How well do first-principles methods describe NaUO4 (R-3m)?

Lattice constant c. Calculations give 17.51 Å with r2SCAN meta-GGA and 17.76 Å with GGA-PBEsol. Measurements give 17.66 Å (diffraction).

Volume. Calculations give 13.5 Å³/atom with rVV10+SOC, 13.93 Å³/atom with SevenNet-l3i5 (machine-learned potential), 13.83 Å³/atom with MS-PBEl, 13.19 Å³/atom with HSE12s, 13.21 Å³/atom with r2SCAN+SOC, 13.39 Å³/atom with HSE06 hybrid DFT, 13.33 Å³/atom with r2SCAN meta-GGA, 12.63 Å³/atom with DFT-LDA, 13.29 Å³/atom with GGA-PBEsol and 13.13 Å³/atom with OFR2. In the lab it is 13.28 Å³/atom (diffraction).

Lattice constant a. Calculations give 3.937 Å with GGA-PBEsol and 3.978 Å with r2SCAN meta-GGA. Experiment gives 3.954 Å (diffraction).